Computed values

DFT (r2SCAN) gives orthorhombic ZrCoGa2 [Cmcm] a calculated E_gap of 0.00 eV.
r²SCAN+rVV10 gives C10H8N4O6V [P21] a calculated E_gap of 1.41 eV.
GW (G₀W₀@r²SCAN) gives brannerite-type manganese(II) metavanadate a calculated E_gap of 1.91 eV. Experiment gives it a band gap of 1.31 eV (powder, diffuse reflectance).
hybrid DFT (HSE06) predicts that monoclinic ZnBeSe2 [Cm] has a calculated E_gap of 3.51 eV.
hybrid DFT (HSE06) gives Pd2TeSe2 [P21/m] a calculated E_gap of 0.00 eV.
hybrid DFT (HSE06) predicts that tetragonal GdTb(PO4)2 [I-4m2] (remark: 4f levels left out) has a calculated E_gap of 7.73 eV.
hybrid DFT (HSE06) predicts that cubic LiZrPdTl [F-43m] has a calculated E_gap of 0.73 eV.
DFT (r2SCAN) predicts that Na2GaAlS4 [I-4] has a calculated E_gap of 3.80 eV.
hybrid DFT (HSE06) gives monoclinic K3NdAs2S8 [C2/c] (remark: 4f levels left out) a calculated E_gap of 2.75 eV.
hybrid DFT (HSE06) gives GdSc3(BO3)4 [R32] a calculated E_gap of 6.48 eV.
hybrid DFT (HSE06) predicts that C15H17NO [P21] has a calculated E_gap of 4.83 eV.
DFT (r2SCAN) gives rhombohedral Ni2AuSi4 [R-3m] a calculated E_gap of 0.00 eV.